Crystal & Symmetry & Theory & Remark & Result & observed \\
\hline
NaH2BS3O12 & C2 & G0W0 with the Bethe-Salpeter equation (from r2SCAN) & - & computed optical gap by G0W0 and the Bethe-Salpeter equation 8.64 eV; energy of the lowest direct exciton by G0W0 and the Bethe-Salpeter equation 8.64 eV; computed binding energy of the exciton that the optical gap counts 1.82 eV & - \\
zinc(II) selenide & - & G0W0 with the Wannier-Mott model (from r2SCAN) & with the Wannier-Mott model standing in for that equation & computed optical gap by G0W0 and the Bethe-Salpeter equation 2.74 eV & band gap 2.67 eV (300 K, direct) \\
YH2Cl & Cmcm & G0W0 with the Bethe-Salpeter equation (from r2SCAN) & - & computed optical gap by G0W0 and the Bethe-Salpeter equation 3.95 eV; energy of the lowest direct exciton by G0W0 and the Bethe-Salpeter equation 3.95 eV; computed binding energy of the exciton that the optical gap counts 0.26 eV & - \\
ordered Cs0.5Na0.5Br & P4/mmm & G0W0 with the Bethe-Salpeter equation (from r2SCAN) & estimated for the indirect exciton, with the direct one at 5.66 eV & computed optical gap by G0W0 and the Bethe-Salpeter equation 5.49 eV & - \\
molybdic oxide & Pm & G0W0 with the Bethe-Salpeter equation (from r2SCAN) & estimated for the indirect exciton, with the direct one at 2.52 eV & computed optical gap by G0W0 and the Bethe-Salpeter equation 1.42 eV & MoO3 (orthorhombic alpha-MoO3, Pnma): band gap 3.2 eV \\
BeSrPH & P4/nmm & G0W0 with the Bethe-Salpeter equation (from r2SCAN) & - & computed optical gap by G0W0 and the Bethe-Salpeter equation 2.09 eV; energy of the lowest direct exciton by G0W0 and the Bethe-Salpeter equation 2.09 eV; computed binding energy of the exciton that the optical gap counts 0.16 eV & - \\
Ga4B6O15 & R3 & G0W0 with the Bethe-Salpeter equation (from r2SCAN) & estimated for the indirect exciton, with the direct one at 7.34 eV & computed optical gap by G0W0 and the Bethe-Salpeter equation 7.02 eV & - \\
Al2YLuO6 & Pmn2_1 & G0W0 with the Bethe-Salpeter equation (from r2SCAN) & - & computed optical gap by G0W0 and the Bethe-Salpeter equation 7.85 eV; energy of the lowest direct exciton by G0W0 and the Bethe-Salpeter equation 7.90 eV; computed binding energy of the exciton that the optical gap counts 0.85 eV & - \\
ordered Li2Zr0.5Ti0.5O3 & C2 & G0W0 with the Bethe-Salpeter equation (from r2SCAN) & - & computed optical gap by G0W0 and the Bethe-Salpeter equation 4.63 eV; energy of the lowest direct exciton by G0W0 and the Bethe-Salpeter equation 4.70 eV; computed binding energy of the exciton that the optical gap counts 1.13 eV & - \\
ordered KMg0.5Cd0.5Br3 & P2_1/m & G0W0 with the Bethe-Salpeter equation (from r2SCAN) & estimated for the indirect exciton, with the direct one at 4.94 eV & computed optical gap by G0W0 and the Bethe-Salpeter equation 4.70 eV & - \\
Li2SrH4 & Cmmm & G0W0 with the Bethe-Salpeter equation (from r2SCAN) & estimated for the indirect exciton, with the direct one at 3.17 eV & computed optical gap by G0W0 and the Bethe-Salpeter equation 2.66 eV & - \\
SnCaCs2Br6 & Fm-3m & G0W0 with the Bethe-Salpeter equation (from r2SCAN) & - & computed optical gap by G0W0 and the Bethe-Salpeter equation 4.65 eV; energy of the lowest direct exciton by G0W0 and the Bethe-Salpeter equation 4.65 eV; computed binding energy of the exciton that the optical gap counts 0.49 eV & - \\
antifluorite dirubidium selenide & Fm-3m & G0W0 with the Bethe-Salpeter equation (from r2SCAN) & estimated for the indirect exciton, with the direct one at 3.44 eV & computed optical gap by G0W0 and the Bethe-Salpeter equation 3.13 eV & - \\
TiAl2MgO6 & R3 & G0W0 with the Bethe-Salpeter equation (from r2SCAN) & - & computed optical gap by G0W0 and the Bethe-Salpeter equation 4.94 eV; energy of the lowest direct exciton by G0W0 and the Bethe-Salpeter equation 4.98 eV; computed binding energy of the exciton that the optical gap counts 1.28 eV & - \\
LZC & R-3 & G0W0 with the Bethe-Salpeter equation (from r2SCAN) & estimated for the indirect exciton, with the direct one at 4.80 eV & computed optical gap by G0W0 and the Bethe-Salpeter equation 4.70 eV & - \\
Li2KBO3 & Pnma & G0W0 with the Bethe-Salpeter equation (from r2SCAN) & - & computed optical gap by G0W0 and the Bethe-Salpeter equation 6.56 eV; energy of the lowest direct exciton by G0W0 and the Bethe-Salpeter equation 6.56 eV; computed binding energy of the exciton that the optical gap counts 1.12 eV & - \\
LiF·2H2O & I-42d & G0W0 with the Bethe-Salpeter equation (from r2SCAN) & estimated for the indirect exciton, with the direct one at 9.25 eV & computed optical gap by G0W0 and the Bethe-Salpeter equation 8.99 eV & - \\
YCl3 & C2/m & G0W0 with the Bethe-Salpeter equation (from r2SCAN) & estimated for the indirect exciton, with the direct one at 6.38 eV & computed optical gap by G0W0 and the Bethe-Salpeter equation 6.29 eV & - \\
HfK2S3 & C2/m & G0W0 with the Bethe-Salpeter equation (from r2SCAN) & estimated for the indirect exciton, with the direct one at 3.62 eV & computed optical gap by G0W0 and the Bethe-Salpeter equation 3.52 eV & - \\
CsPH2 & P2_1 & G0W0 with the Bethe-Salpeter equation (from r2SCAN) & estimated for the indirect exciton, with the direct one at 3.52 eV & computed optical gap by G0W0 and the Bethe-Salpeter equation 3.39 eV & - \\
BaNaTeF & P4/nmm & G0W0 with the Bethe-Salpeter equation (from r2SCAN) & - & computed optical gap by G0W0 and the Bethe-Salpeter equation 4.06 eV; energy of the lowest direct exciton by G0W0 and the Bethe-Salpeter equation 4.06 eV; binding energy of the lowest singlet exciton on G0W0's levels 0.42 eV & - \\
Sn2Bi2Se2S3 & P-3m1 & G0W0 with the Wannier-Mott model (from r2SCAN) & with the binding by the Wannier-Mott model & computed optical gap by G0W0 and the Bethe-Salpeter equation 0.62 eV & - \\
Li2WO4·H2O & P2_1 & G0W0 with the Bethe-Salpeter equation (from r2SCAN) & - & computed optical gap by G0W0 and the Bethe-Salpeter equation 5.40 eV; energy of the lowest direct exciton by G0W0 and the Bethe-Salpeter equation 5.48 eV; computed binding energy of the exciton that the optical gap counts 2.99 eV & - \\
NaCs2Br3 & Immm & G0W0 with the Bethe-Salpeter equation (from r2SCAN) & - & computed optical gap by G0W0 and the Bethe-Salpeter equation 5.81 eV; energy of the lowest direct exciton by G0W0 and the Bethe-Salpeter equation 5.85 eV; computed binding energy of the exciton that the optical gap counts 0.92 eV & - \\